* SrThCl6 in #148: HSE volume per atom 34.6 A^3/atom
* As2OSeS in #1, ε_biax = -1.6% in the (010) plane: rVV10 volume per atom 21.6 A^3/atom
* Sn2S2SeTe in #156: rVV10 volume per atom 26.7 A^3/atom
* TaNiGa in #216, ε_biax = +2% in the (001) plane: TPSS volume per atom 15.8 A^3/atom
* Zr4Nb4Al3Ga in #38: SOGGA11 volume per atom 19.6 A^3/atom
* Sc2CCl2 in #166: r2SCAN+D3(BJ) volume per atom 17.9 A^3/atom
* ordered InP0.5As0.5 in #122: r²SCAN volume per atom 27.1 A^3/atom
* AlB2-type TaB2 in #191, ε_biax = +1.2% in the (10-10) plane: r²SCAN volume per atom 9.3 A^3/atom; vs lab value: unstrained TaB2 (P6/mmm): volume 8.98 Å³/atom (diffraction)